{"compound": "rhombohedral InGaAl3P5", "space_group": "No. 160", "method": "LDA", "remark": "doubtful: it includes the strain energy of another functional's geometry", "heat of formation [eV atom⁻¹]": -0.46}
{"compound": "trigonal Zr3Ti3FeSe2", "space_group": "No. 157", "method": "r2SCAN", "heat of formation [eV atom⁻¹]": -0.65}
{"compound": "monoclinic Y2ScIrGa3SnGe", "space_group": "No. 6", "method": "r²SCAN+SOC", "heat of formation [eV atom⁻¹]": -0.82}
{"compound": "trigonal Mo3Co2NiSi3", "space_group": "No. 156", "method": "PBEsol", "heat of formation [eV atom⁻¹]": -0.04}
{"compound": "Hg2ZnSTe2", "space_group": "I-4m2", "method": "LDA", "remark": "doubtful: it includes the strain energy of another functional's geometry", "heat of formation [eV atom⁻¹]": -0.21}
{"compound": "monoclinic Fe5Sn", "space_group": "No. 12", "method": "PET-OMat-S (machine-learned potential)", "heat of formation [eV atom⁻¹]": 0.04}
{"compound": "IrS2", "space_group": "Pa-3", "method": "revTPSS", "remark": "doubtful: it includes the strain energy of another functional's geometry", "heat of formation [eV atom⁻¹]": -0.24, "experiment": "IrS2 (Pnma): formation enthalpy -133.1 kJ/mol (298.15 K)"}
{"compound": "Cd4HgSeTe4", "space_group": "Imm2", "method": "PET-MAD-S 1.6+D3(BJ) (machine-learned potential)", "heat of formation [eV atom⁻¹]": -0.49}
{"compound": "cubic Sc2Pt2Se7", "space_group": "No. 227", "method": "LDA", "remark": "doubtful: it includes the strain energy of another functional's geometry", "heat of formation [eV atom⁻¹]": -0.87}
{"compound": "Na4C4P3N", "space_group": "Fmm2", "method": "r2SCAN", "heat of formation [eV atom⁻¹]": 0.31}
{"compound": "tetragonal SrCa3Ag2Pd2", "space_group": "No. 115", "method": "MACE-MPA-0 (machine-learned potential)", "heat of formation [eV atom⁻¹]": -0.47}
{"compound": "monoclinic Y2Cu2O5", "space_group": "No. 12", "method": "SevenNet-0 (machine-learned potential)", "heat of formation [eV atom⁻¹]": -2.20, "experiment": "Y2Cu2O5 (Pna21): formation enthalpy -2210 kJ/mol (powder, 298.15 K)"}